compound & space group & system & functional & result & experiment \\
\hline
Sc5Bi4Se & R-3m, No. 166 & - & r²SCAN+rVV10 & mean surface energy of the equilibrium shape 0.663 J/m²; flatness of the equilibrium shape 1; elongation of the equilibrium shape 1; sphericity of the equilibrium shape 0.82; formation energy of a 5 nm particle -0.880 eV per atom & - \\
CuSi & Immm & (017) surface & GGA-PBEsol & surface energy 1.1 J/m2 & - \\
MgNi6Si4 & P-6m2, No. 187 & (10-11) face, no spin & r²SCAN & surface energy 1.6 J/m2 & - \\
Sr3TeO6 & R-3, No. 148 & - & GGA-PBEsol & volume 15 Å³/atom & Sr3TeO6 (P-1): volume = 14.36 Å³/atom (296 K, diffraction) \\
Ca8N5 & R-3, No. 148 & no spin & r²SCAN & density 2.59 g/cm³; cohesive energy 4.02 eV/atom; states at Fermi level 0.186 per eV per atom & - \\
Zn4V2O9 & P21, No. 4 & Na_{Zn} center & the study of a defect (r²SCAN, along one configuration coordinate) & width of the defect's emission band at half its height, at 300 K 0.59 eV; defect's Huang-Rhys factor 24.5 & - \\
Ta11Ir4 & P42/mnm & - & r²SCAN & magnetic moment 0.0 μB/atom & - \\
Al8BC5 & R-3m, No. 166 & - & r²SCAN & volume 12 Å³/atom & - \\